Computed values

PtPb (P63/mmc) / SevenNet-0 (machine-learned potential) / volume 23.1 Å^3/atom [lab value: volume 21.49 Å³/atom (diffraction)]
In$_{3}$Al$_{3}$NSb$_{5}$ (Pm) / PBE+D4 / density of states within about 0.4 eV of the Fermi energy 0.197 states/eV per atom
ZrPtGe$_{2}$ (Pmn2$_{1}$), +2.4% biaxial strain in the (010) plane / PBEsol / cell parameter a 4.171 angstrom / unit cell dimension b 5.977 angstrom / cell length c 5.675 angstrom / crystallographic density D$_{x}$ 10.13 g/cc / mean distance to the closest neighbouring atom 2.609 angstrom / minimum first-shell distance around Zr 2.765 angstrom
RbSn2PCl6 (P4/mmm) / PBEsol / cell parameter a 5.291 angstrom / cell length c 10.79 angstrom / crystallographic density D$_{x}$ 3.115 g/cc / mean distance to the closest neighbouring atom 2.870 angstrom / minimum first-shell distance around P 3.741 angstrom / longest P bond length in the first coordination shell 3.972 angstrom
Li$_{2}$VSe$_{2}$ (P$\bar{4}$m2), P-4m2 order with 67% unlike pairs / PBE / density of states within about 0.4 eV of the Fermi energy 0.415 states/eV per atom / spin polarisation near the Fermi level 89.45 % / max. atomic spin moment m$_{s}$ 2.382 μ_B
SiO$_{2}$ (P6$_{2}$22), +4.5% shear strain between [11-20] and [1-100] / HSE06@PBE / calculated minimum direct band gap 7.523 eV [lab value: unstrained SiO2 (P42/mnm): optical gap 8.75 eV (single crystal, 290 K, optical absorption threshold)]
Co$_{2}$PBr (P$\bar{6}$m2), -0.5% biaxial strain in the (0001) plane / MACE-MPA-0 (machine-learned potential) / E$_{strain}$ 0.312 meV per atom / mean in-plane stress (negative in compression) -0.650 GPa
IrPt$_{3}$Si$_{4}$ (Pm), -1.5% biaxial strain in the (001) plane / PBE / density of states within about 0.2 eV of the Fermi energy 0.241 states/eV per atom / E$_{strain}$ 6.939 meV per atom / mean in-plane stress (negative in compression) -4.987 GPa
Mo2SSe2Te (P3m1), +6.75% shear strain between [11-20] and [0001] / GW (G0W0@PBE) (remark: doubtful) / calculated electronic band gap 0.84 eV
Sn$_{3}$S$_{2}$Se$_{4}$ (C2/m) / PBE+D3(BJ) / cell parameter a 6.550 angstrom / unit cell dimension b 11.34 angstrom / cell length c 5.962 angstrom / crystallographic density D$_{x}$ 5.518 g/cc / mean distance to the closest neighbouring atom 2.649 angstrom / angle β between the conventional lattice vectors a and c 90.25 °
HfTiVN$_{3}$ (P3m1), at 4 GPa / r2SCAN / cell parameter a 3.053 angstrom / cell length c 7.300 angstrom / crystallographic density D$_{x}$ 8.997 g/cc / mean distance to the closest neighbouring atom 2.124 angstrom / minimum first-shell distance around Hf 2.173 angstrom / longest Hf bond length in the first coordination shell 2.201 angstrom
TaMo$_{3}$S$_{8}$ (Imm2), -0.5% uniaxial strain along [001] / PBE+D3(BJ) / volume 17.5 Å^3/atom
cuprite (Cu$_{2}$O), -1.5% uniaxial strain along [111] / rigid-ion Morse (force field) / softest optical mode frequency at q = 0 (negative if unstable) -41.64 1/cm
SiSn (P6$_{3}$mc) / LDA / relative energy vs. the I$\bar{4}$m2 polymorph -117.7 meV per atom
KN$_{3}$ (P4/mmm) / PET-OMAD-S (machine-learned potential) / elastic modulus C$_{44}$ 0.46 GPa / Poisson's ratio from the Hill-averaged bulk and shear moduli 0.384
Mg3MnO4 (C2/m), +1.5% uniaxial strain along [001] / PBEsol / calculated electronic band gap 1.46 eV
InGaNSb (Pmc2$_{1}$), -2% uniaxial strain along [001] / LDA / density of states within about 0.2 eV of the Fermi energy 0.123 states/eV per atom / E$_{strain}$ 3.118 meV per atom / uniaxial stress σ (positive in tension) -2.394 GPa
HfSi$_{3}$O$_{8}$ (C2), -1.6% uniaxial strain along [001] / PBE / longest Hf bond length in the first coordination shell 1.942 angstrom / average strain perpendicular to the loading direction 0.096 %
PdPt$_{3}$Ge$_{2}$Si$_{2}$ (Pm) / MACE-MPA-0 (machine-learned potential) / volume 15.9 Å^3/atom
MoS$_{2}$, two-dimensional structure, +2.4% biaxial strain in its plane / MACE-MPA-0 (machine-learned potential) / E$_{strain}$ 19.54 meV per atom / avg. in-plane σ$_{2D}$ (tension > 0) 4.082 N/m
Ge2SeTe (Cm), -2% biaxial strain in the (010) plane / PBEsol / E$_{strain}$ 6.673 meV per atom / mean in-plane stress (negative in compression) -2.271 GPa
PbAsO$_{3}$ (Fm$\bar{3}$m) / SCAN / calculated electronic band gap 0.56 eV
Bi$_{3}$Sb$_{3}$Se$_{2}$STe$_{6}$, two-dimensional structure / PBE (remark: doubtful) / ionisation energy 5.87 eV
Al3Sb2As (P3m1) / PBEsol / crystallographic density D$_{x}$ 4.072 g/cc / mean distance to the closest neighbouring atom 2.564 angstrom / cell parameter a 4.251 angstrom / cell length c 10.41 angstrom / mean distance d$_{avg}$ of the 4 nearest atoms from the Sb site 2.640 angstrom
CdMg$_{3}$S$_{3}$Se (P3m1) / PET-MAD-S 1.6+D3(BJ) (machine-learned potential) / softest optical mode frequency at q = 0 (negative if unstable) 42.22 1/cm
Ta$_{2}$Ti$_{3}$CN$_{4}$ (Cm) / PET-MAD-S 1.6 (machine-learned potential) / volume 10.3 Å^3/atom
FePO4 (Cmcm), spins alternating (001) planes / HSE06 / calculated minimum direct band gap 3.269 eV / max. atomic spin moment m$_{s}$ 4.273 μ_B [lab value: FePO4 (Pnma): ordered moment 4.15 μB (for Fe, at 2 K, by neutron diffraction, on a powder)]
Al$_{2}$NP (P$\bar{6}$m2) / PBE+D3(BJ) / conduction-band effective mass 0.13 mₑ
BN (P$\bar{6}$m2), -0.8% biaxial strain in the (0001) plane / LDA / softest optical mode frequency at q = 0 (negative if unstable) 43.38 1/cm
MoRu$_{2}$Al (Fm$\bar{3}$m) / PBE (remark: without LO-TO splitting) / maximum zone-center phonon frequency (no LO-TO splitting) 309 1/cm
SnSiO$_{4}$ (Cmmm), +0.8% biaxial strain in the (001) plane / PET-OMAD-S (machine-learned potential) / E$_{strain}$ 1.609 meV per atom / mean in-plane stress (negative in compression) 3.185 GPa
FeSi (Fm$\bar{3}$m) / PBE (remark: not the ground state) / density of states within about 0.2 eV of the Fermi energy 1.391 states/eV per atom / ⟨v$_{F}$⟩ 2.558 10⁵ m/s / spin polarisation near the Fermi level -61.68 % / max. atomic spin moment m$_{s}$ 1.238 μ_B